Calculations on a Cu(Zn) center in tetragonal magnesium zinc oxide (MgZnO2) (P-4m2) (substituted fraction x = 1/8) with GGA-PBE yield a lattice constant a of 3.269 Å, a unit-cell edge length c of 4.578 Å, a mean distance between the dopant and its 4 nearest neighbours of 2.014 Å and a ΔV_atom/V_atom of -0.104 %.
With GGA-PBEsol, we obtain for the (100) surface of Au3In (Pmmn) (9.4 Å film) a surface energy σ of 0.87 J/m^2.
With vdW-DF-C09, we obtain for orthorhombic CrAlO2Cl2 (Pmm2) a highest spin moment of any atom of 2.840 μ_B.
Calculations on a sheet of PAsO4 (Pnma) (3 layers) with MACE-MPA-0+D3(BJ) (machine-learned potential) yield a cleavage energy Ecl of 0.84 J/m^2.
With r2SCAN+D3(BJ), we obtain for Sb substituting for W in WMoS3Te (P3m1) (1 in 4) (remark: doubtful) a net spin magnetic moment per cell of 0.252 μ_B and a highest spin moment of any atom of 0.057 μ_B.
Calculations on a free-standing 2D crystal of CdI2-type hafnium diselenide (number of layers: 3) with LDA (VWN) yield a calculated band gap Eg of 0.24 eV. In experiments on HfSe2 (P-3m1), the band gap is 1.13 eV (n-type).
Calculations on a neutral Te vacancy (site 2 of 6) in BiSb3Te6 (Cm) (30-atom cell) with PBE+D3(BJ) yield an average outward relaxation of the first-neighbor shell around the defect of -0.150 Å and a greatest distance moved by any host atom of 0.154 Å.
With GGA-PBE, we obtain for trigonal MgCd2SeTe2 (P3m1) a harmonic mean of the directional hole effective masses of 0.221 m_0, a polycrystalline shear modulus in the Voigt-Reuss-Hill approximation of 13.96 GPa, a Young's modulus (Voigt–Reuss–Hill average) of 37.25 GPa, an elastic modulus C11 of 60.36 GPa and an elastic modulus C12 of 28.36 GPa.
Calculations on the (100) surface of monoclinic scandium gallium nitride (Sc3Ga2N5) (C2/m) (13.5 Å thick) with PET-OMAD-S+D3(BJ) (machine-learned potential) yield a surface energy σ of 3.33 J/m^2.
Calculations on a neutral Ge-on-Zn antisite in chalcopyrite ZnGeP2 (I-42d) (32-atom cell, from the pure elements) with GGA-PBEsol (remark: doubtful) yield an E_f of 1.98 eV.
With GGA-PBE, we obtain for the (110) surface of orthorhombic ZrTiGe2Si2 (F222) (6.6 Å thick) an E_vac − EF of 4.55 eV.
Calculations on a sheet of 1T-HfS2 (P-3m1) (2 layers) with HSE06 yield an ionization potential of 6.89 eV.
With revPBE+D3(BJ), we obtain for orthorhombic In3AlSb3As (Pmmm) a N(E) within ~0.4 eV of EF of 0.474 states/eV per atom.
Calculations on the (110) surface of KH (Fm-3m) (11.9 Å film) with rev-vdW-DF2 (remark: doubtful: it includes the strain energy of another functional's geometry) yield a surface energy σ of 0.38 J/m^2.
Calculations on the (11-20) surface of rhombohedral aluminum niobium nitride (AlNbN2) (R-3m) (7.2 Å thick) with r²SCAN yield a mean NN distance of 2.000 Å, a film thickness t from the outermost nuclear positions of 5.802 Å and a smallest interatomic separation of 1.910 Å.
With GGA-PBE, we obtain for the (11-20) surface of trigonal strontium cadmium antimonide (SrCd2Sb2) (P-3m1) (9.6 Å thick) a surface energy σ of 0.43 J/m^2.
With PBE+D3(BJ), we obtain for a free-standing 2D crystal of monoclinic Bi3SbSe2Te4 (Pm) (number of layers: 2) (remark: doubtful) an ionization potential of 4.92 eV.
Calculations on a Ga(Hg) center (next to 3 S and 1 Se) in monoclinic Hg2Zn3S2Se3 (Cm) (substituted fraction x = 1/6) with SCAN (remark: doubtful: it includes the strain energy of another functional's geometry) yield an energy of substitution of -0.42 eV.
Calculations on the (110) surface of chalcopyrite AgGaS2 (I-42d) (7.9 Å film) with PBE+rVV10L yield a CBM depth below vacuum of 4.16 eV.
With PET-MAD-S 1.6 (machine-learned potential), we obtain for orthorhombic niobium tungsten rhenium sulfide (NbW2ReS8) (Pmm2) (remark: doubtful: it includes the strain energy of another functional's geometry) a formation energy from the elements of -0.88 eV atom⁻¹.
Calculations on the (0001) surface of hexagonal intermetallic Ag3Cd (P63/mmc) (4.8 Å thick) with GGA-PBEsol yield a N(E) within ~0.2 eV of EF of 0.357 states/eV per atom.
With PET-MAD-S 1.6 (machine-learned potential), we obtain for AgZr2 (I4/mmm) an average volume per atom of 21.4 Å^3/atom. In the lab, it shows a volume of 21.08 Å³/atom (diffraction).
Calculations on the (11-20) surface of rhombohedral In2PSb (R3m) (4.4 Å thick) with GGA-PBEsol yield an ionization potential of 5.09 eV.
With GGA-PBEsol, we obtain for orthorhombic SrEuSi2Ge2 (Imm2) a Si–neighbour distance averaged over the 3 closest atoms of 2.424 Å.
With HSE06, we obtain for a sheet of Bi3Sb3Se8S a calculated band gap Eg of 1.14 eV.
Calculations on the (100) surface of monoclinic intermetallic Fe2Ni (C2/m) (18.4 Å thick) with PET-OMat-S (machine-learned potential) yield a surface energy σ of 2.06 J/m^2.
With GGA-PBEsol, we obtain for a (001)-oriented slab of titanium ruthenium germanide (TiRuGe) (thickness t ≈ 12 Å (ordered-cell indices), Si substitution at the outermost Ti sites) a mean NN distance of 2.544 Å, a distance between the outermost atomic planes of 10.10 Å and a dNN between a substituted site and the rest of the film of 2.428 Å.
Calculations on Li2Cu2SeTe (P4mm) with r²SCAN yield a calculated width of the largest electronic gap close to EF of 1.183 eV and a calculated energy gap between occupied and unoccupied states of 1.183 eV.
Calculations on the (001) surface of Co3B (Pnma) (4.3 Å film) with GGA-PBEsol yield a N(E) within ~0.2 eV of EF of 1.115 states/eV per atom, a spin polarization near the Fermi level of -58.14 % and a highest spin moment of any atom of 1.530 μ_B.
With r²SCAN, we obtain for a B(i)^0 center in orthorhombic ruthenium diboride (Pmmn) (24-atom supercell) a greatest distance moved by any host atom of 0.139 Å.
Calculations on altaite (lead telluride) with LDA yield an average volume per atom of 32.0 Å^3/atom. Experiment gives it a volume of 33.60 Å³/atom (diffraction).
With GGA-PBE, we obtain for monoclinic indium aluminum nitride (In3AlN4) (Pm) an Al–neighbour distance averaged over the 4 closest atoms of 1.958 Å.